DFT results

Compound & Space group & Case & Functional & Remark & Calculated band gap [eV] & observed \\
\hline
chalcopyrite silver indium ditelluride & - & - & AM05 & doubtful: the gap is so narrow that the bands may be crossed or inverted & 0.11 & band gap 0.96 eV \\
ordered Hf$_{0.75}$Zr$_{0.25}$O$_{2}$ & Amm2 & -0.8% biaxial strain parallel to (001) & HSE06@PBE & - & 6.42 & - \\
wurtzite gallium mononitride & P6$_{3}$mc & +3% equibiaxial strain in (0001), other strain components zero & HSE06@PBE & - & 2.69 & unstrained GaN (P63mc): band gap 3.42 eV (direct) \\
Hf$_{2}$TiN$_{3}$ & P2/m & - & revTPSS & - & 0.00 & - \\